Calculated properties

Calculations on Mg8SnSi2Ge (I4/mmm) with DFT (PBE) yield a Γ-point frequency of the computational cell's topmost phonon branch of 314.6 1/cm and a formation energy referenced to the P4/mmm phases of Mg4SiGe and Mg4SnSi of 2.254 meV atom⁻¹.

With PET-OMat-S (machine-learned potential), we obtain for Va_La[0] in rhombohedral LaGaO3 (R-3c) (relative to the pure elements, supercell of 30 atoms) a ΔEf of 12.13 eV.

With RPBE, we obtain for an In4NP2As(11-20) slab (R3m) (thickness t = 8.1 Å) an ionization potential of 5.03 eV.

Calculations on a sheet of skippenite (Bi2Se2Te) (R-3m) (1 layer) with PBE+D3(BJ) yield a formation energy from the elements of -0.23 eV atom⁻¹.

With DFT (r2SCAN), we obtain for WHfMo2S5Se3 (Pm) a density of electronic states g(E) within roughly 0.4 eV on either side of the Fermi level of 0.234 states/eV per atom.

Calculations on GeSiO4 (C2) with DFT (PBEsol) yield a formation energy from the elements of -2.27 eV atom⁻¹.

Calculations on a two-dimensional structure of α-Bi2Se3 (1-layer) with hybrid DFT (HSE06) yield a computed min. direct gap of 1.806 eV. Experiment gives Bi2Se3 (tetradymite-type layered, R-3m) an optical gap of 0.52 eV (few layers, film, 6 layers, optical absorption).

Calculations on Pt_Si[0] in Pt2Si (I4/mmm) (supercell of 24 atoms, under platinum-rich conditions) with PET-MAD-S 1.6 (machine-learned potential) (remark: doubtful) yield a ΔEf of 1.60 eV.

With DFT (PBE), we obtain for a TiNbCN(11-20) slab (R3m) (thickness t = 6.1 Å) (remark: doubtful: it includes the strain energy of another functional's geometry) an E_surf of 2.96 J/m2.

Calculations on a clinoenstatite-type MgGeO3(0 0 1) slab (thickness t = 10.2 Å) with hybrid DFT (HSE06) yield an electron affinity (EA) of 3.35 eV.

With DFT (PBEsol), we obtain for B substituting for Si (site 2 of 4) in SnSi7 (P-4m2) (1 in 28) a computed occupied-unoccupied gap of 0.000 eV.

Calculations on a neutral Mg vacancy in antifluorite Mg2Ge (Fm-3m) (24-atom cell) with PBE0 (remark: doubtful: the moment doesn't fit the electron count, so bands are partly filled on this k-mesh) yield a computed width of the largest electronic gap close to EF of 0.439 eV, a computed occupied-unoccupied gap of 0.000 eV, a net spin magnetic moment per cell of 0.750 μ_B and a highest spin magnetic moment among all atomic sites of 0.090 μ_B. Experiment gives undoped Mg2Ge (Fm-3m) a band gap of 0.57 eV (0 K, indirect).